First-principles data

When tetragonal Hf2Ge [I4/mcm, #140] (-0.5% uniaxial strain along [110]) is calculated with LDA, the density of states within about 0.2 eV of the Fermi energy is 0.404 states/eV per atom, the strain-induced change in total energy is 0.344 meV atom⁻¹ and the uniaxial stress (tension positive) is -1.142 GPa. We ran r2SCAN+D4 on alpha-AlAsO4 and found that its formation energy is -2.20 eV atom⁻¹. Experimentally, it has a formation enthalpy of -1431.1 kJ/mol (298.15 K). When tetragonal AlCu3 [I4/mmm, #139] is calculated with PBEsol, the atomic volume is 12.0 Å3/atom. When Mg2CuInSe4 [Cm] is calculated with PBEsol, the formation energy is -0.78 eV atom⁻¹. When orthorhombic ordered ZrTe0.5Se0.5 [Imma, #74] is calculated with HSE06+D3(BJ), the atomic volume is 21.2 Å3/atom. We ran PBEsol on monoclinic Ir3Co5Nb4 [P2/m, #10] and found that its formation energy is -0.27 eV atom⁻¹. When trigonal GeBi4Te7 [P-3m1, #164] (-3% biaxial strain in the (0001) plane) is calculated with r2SCAN+rVV10, the atomic volume is 32.5 Å3/atom. We ran r2SCAN on cubic ReSTe [F-43m, #216] and found that its a-axis lattice constant is 10.13 Å, its density is 8.827 g/cm³, its ⟨d_NN⟩ is 2.494 Å and its average distance between Te and its 3 nearest neighbours is 2.820 Å. In the lab, ReSTe (F-43m) shows a = 10.044 Å (296 K, diffraction). When EuGe2-type BaSi2 (at 0.5 GPa) is calculated with TM, the density of states within about 0.2 eV of the Fermi energy is 0.406 states/eV per atom and the average Fermi velocity is 5.813 10⁵ m/s. When monoclinic ordered Cd0.25Hg0.75F2 [Pm, #6] is calculated with r2SCAN, the ω_max(Γ) of the simulation cell is 390.8 cm⁻¹ and the mixing energy relative to HgF2 and CdF2 in the Pnma structure is 1.408 meV atom⁻¹. We ran PBEsol on Ba2Y2O5 [C2/m] and found that its total (electronic + ionic) dielectric constant is 17.4. We ran PET-OMat-S (machine-learned potential) on rhombohedral Ga2In2PAs3 [R3m, #160] and found that its formation energy is -0.25 eV atom⁻¹. We ran r2SCAN-L on tetragonal Ta2TiZrSi2 [P4mm, #99] and found that its density of states within about 0.2 eV of the Fermi energy is 0.473 states/eV per atom. We ran SevenNet-l3i5 (machine-learned potential) on trigonal Ge2Sn4Se5Te [P3m1, #156] (-1.5% biaxial strain in the (11-20) plane, other dimensions held) and found that its strain-induced change in total energy is 3.291 meV atom⁻¹ and its mean in-plane normal stress in the tension-positive convention is -1.325 GPa. When tetragonal IrO2 [P42/mnm, #136] (-1% uniaxial strain along [100]) is calculated with r2SCAN, the room-temperature resistivity is 8.4 μΩ cm. When unstrained IrO2 (rutile, P42/mnm) is measured, the resistivity is 49 μΩ cm (300 K). When orthorhombic Sn2CaTe3 [Immm, #71] (on the lattice of CaPb2Te3) is calculated with PBEsol, the ⟨d_NN⟩ is 3.200 Å and the average of the 6 shortest interatomic distances from the Sn site is 3.201 Å. When rhombohedral Sn3CSi [R3m, #160] is calculated with LDA, the density of states within about 0.2 eV of the Fermi energy is 0.229 states/eV per atom. We ran optPBE-vdW on tetragonal SnCuZr2 [P4/mmm, #123] and found that its lowest optical phonon frequency at Γ (imaginary shown as negative) is 86.84 cm⁻¹. When cubic Ga4CdZnO8 [F-43m, #216] is calculated with PBEsol, the total (electronic + ionic) dielectric constant is 11.6. When orthorhombic BiNa2Cs [Pmmn, #59] (at 1.5 GPa) is calculated with HSE06 (remark: doubtful: the result may have an error that comes from the set-up or the analysis), the lowest optical phonon frequency at Γ (imaginary shown as negative) is 62.68 cm⁻¹. We ran SevenNet-l3i5 (machine-learned potential) on orthorhombic Ti2O3 [Immm, #71] and found that its atomic volume is 10.8 Å3/atom. Experimentally, Ti2O3 (R-3c) has a volume of 10.53 Å³/atom (diffraction). When rhombohedral Al2In2P3As [R3m, #160] (on the lattice of In2Ga2P3As) is calculated with PBEsol, the calculated E_g^dir is 0.833 eV. When monoclinic AlSi [P21/m, #11] is calculated with HSE06 (remark: doubtful: it includes the strain energy of another functional's geometry), the formation energy is 0.23 eV atom⁻¹. We ran PBEsol+DMFT on tetragonal SnMnMg [P4/nmm, #129] and found that its long-time d-shell moment in the paramagnet (maximum over sites) is 4.290 μ_B and its largest instantaneous d-shell magnetic moment is 4.377 μ_B. When trigonal SeP2O6F2 [P-3, #147] is calculated with HSE06+D3, the calculated energy band gap is 5.14 eV. We ran r2SCAN on tetragonal AlCuSc2 [P4/mmm, #123] and found that its formation energy is -0.40 eV atom⁻¹. When trigonal ThNa2P2 [P-3m1, #164] (+4.5% uniaxial strain along [0001]) is calculated with r2SCAN, the atomic volume is 25.3 Å3/atom. We ran LDA on Cu3Au-type InNi3 (+2% uniaxial strain along [110]) and found that its total magnetic moment per atom is 0.12 μB/atom. We ran r2SCAN on BaAgSnSb [Cmcm] and found that its formation energy is -0.61 eV atom⁻¹. We ran N12-SX on rhombohedral AuFeF6 [R-3, #148] (-0.8% biaxial strain in the (10-10) plane) and found that its calculated energy band gap is 2.43 eV. When cubic TiAg3LiSe4 [P-43m, #215] is calculated with PBEsol (remark: without LO-TO splitting), the highest-frequency Γ mode without LO–TO splitting is 293 cm⁻¹. We ran HISS+SOC on trigonal Sn2CdSe2Te [P3m1, #156] (+3% biaxial strain in the (0001) plane, other dimensions held) and found that its calculated E_g^dir is 0.593 eV, its strain-induced change in total energy is 14.76 meV atom⁻¹ and its mean in-plane normal stress in the tension-positive convention is 2.620 GPa.